1. AuAgZn2 (space group Fm-3m, #225): PBEsol density of electronic states g(E) within roughly 0.2 eV on either side of the Fermi level 0.235 states/eV per atom, average electron speed at the Fermi level 14.30 10⁵ m/s, polycrystalline shear modulus in the Voigt-Reuss-Hill approximation 26.48 GPa, VRH Young's modulus 74.40 GPa, single-crystal elastic constant C11 137.5 GPa, single-crystal elastic constant C12 126.6 GPa
2. rock-salt SrS, +4.5% equibiaxial strain in (111): r²SCAN ΔE vs. the undeformed cell 30.92 meV per atom, mean in-plane stress (negative in compression) 3.810 GPa
3. rock-salt SrO (space group Fm-3m, #225): r²SCAN+D3(BJ) cell volume per atom 17.1 Å^3/atom [experimental value: volume = 17.18 Å³/atom (diffraction)]
4. zinc-blende LiI: LDA birefringence Δn (ne − no) 0.000